Calculations on Y4Ga2O (I4/mmm) with HSE12 yield a cell volume per atom of 23.1 A^3/atom. With Hartree-Fock, we obtain for Zn6HgS6Se (R3m) a cell volume per atom of 23.1 A^3/atom. With HSE06, we obtain for Y2HfC3 (I4/mmm) a cell volume per atom of 14.9 A^3/atom. With PBEsol, we obtain for Zr2WN3 (P-3m1) a cell volume per atom of 11.1 A^3/atom. Calculations on CdHg2ZnTe4 (P-4m2) with LDA yield a cell volume per atom of 31.6 A^3/atom. Calculations on MgBaSi (P4/nmm) with PET-OMAD-S (machine-learned potential) yield a cell volume per atom of 28.6 A^3/atom. Measurements on it find a volume of 27.88 Å³/atom (diffraction). With r2SCAN, we obtain for MgNiCuZn (F-43m) (at 5 GPa) a cell volume per atom of 12.5 A^3/atom. With r2SCAN, we obtain for Ga3B4P7 (I-4m2) (-2% biaxial strain in the (100) plane) a cell volume per atom of 14.6 A^3/atom.